First-principles data

alpha-mercuric sulfide(10-10) surface, 8.3 Å film by PBEsol => surface energy 0.64 J/m2
Si2GeSn (P3m1) by r²SCAN+rVV10 => calculated gap between filled and empty levels 0.000 eV
orthorhombic thallium lead iodide (TlPbI3) (No. 63) by r²SCAN => calculated band gap 2.52 eV; vs observed: band gap 2.23 eV (powder, 295 K, diffuse reflectance)
trigonal Ta2Nb2BC(10-10) surface (No. 164), 8.1 Å film by rev-vdW-DF2 => density of states within about 0.2 eV of the Fermi level 0.785 states/eV per atom